First-principles data

MACE-MPA-0 (machine-learned potential) gives Nb2Cu3Al (#194) a cell volume per atom of 14.3 Å³/atom.
DFT (LDA) gives Hf2VPt (#123) a cell volume per atom of 16.8 Å³/atom.
DFT-HSE06 gives In3AsS3 (#11) a cell volume per atom of 23.2 Å³/atom.
PET-MAD-S 1.6+D3(BJ) (machine-learned potential) predicts that C20H12N4S4 (#15) has a cell volume per atom of 11.2 Å³/atom. As measured, it has a volume of 11.37 Å³/atom (293 K, diffraction).
SevenNet-0 (machine-learned potential) gives PtHgF6 (#148) a cell volume per atom of 15.0 Å³/atom.
DFT-PBEsol predicts that BaSrNb4O12 (P2/m) (-1.2% biaxial strain in the (100) plane) has a cell volume per atom of 13.3 Å³/atom.
DFT-PBEsol predicts that K2CN2 (#12) has a cell volume per atom of 17.5 Å³/atom.
HSE06+D3(BJ) gives SnZnSe2 (#156) a cell volume per atom of 26.5 Å³/atom.
PET-OMAD-S (machine-learned potential) predicts that Ti3CoPt2Si3 (#156) (-1% equibiaxial strain in (0001)) has a cell volume per atom of 15.9 Å³/atom.
DFT-PBEsol predicts that Ag3PS4 (#121) (-1% equibiaxial strain in (001)) has a cell volume per atom of 20.7 Å³/atom. Experiment gives unstrained Ag3PS4 (Pmn21) a volume of 21.32 Å³/atom (diffraction).
PET-OMat-S (machine-learned potential) gives NaLiZrF6 (#149) a cell volume per atom of 13.0 Å³/atom.
DFT-PBEsol predicts that MgMnTeO6 (#149) (pressure: 2 GPa) (remark: not the ground state) has a cell volume per atom of 10.6 Å³/atom.